Simulation summary

PET-OMAD-S (machine-learned potential) predicts that cryolite-type Na<sub>3</sub>ScCl<sub>6</sub> (biaxially strained by -1.6% in the (001) plane) has an average volume per atom of 22.9 Å³ per atom.
r²SCAN predicts that Ta3Nb5 in Pmmm has an average volume per atom of 18.0 Å³ per atom.
PBE gives NiAuSi<sub>4</sub> in P4/mmm an average volume per atom of 15.8 Å³ per atom.
SevenNet-l3i5 (machine-learned potential) gives PtPdNi<sub>2</sub> in C2/m (under uniaxial strain of -1% in the [100] direction) an average volume per atom of 13.5 Å³ per atom.
rev-vdW-DF2 gives copper zinc tin sulfide in P4mm an average volume per atom of 20.6 Å³ per atom. Measurements on Cu2ZnSnS4 (I-4) find a volume of 20.02 Å³/atom (293 K, diffraction).
PBE+D3(BJ) gives CdI2-type titanium ditelluride an average volume per atom of 25.2 Å³ per atom. In experiments on TiTe2 (P-3m1), the volume is 26.76 Å³/atom (diffraction).
PBE predicts that AuCu<sub>2</sub>AsSe<sub>4</sub> in P-42m has an average volume per atom of 23.7 Å³ per atom.
GFN1-xTB (tight binding) predicts that GeSi3 in P3m1 (+1.2% biaxial strain in the (0001) plane) has an average volume per atom of 23.0 Å³ per atom.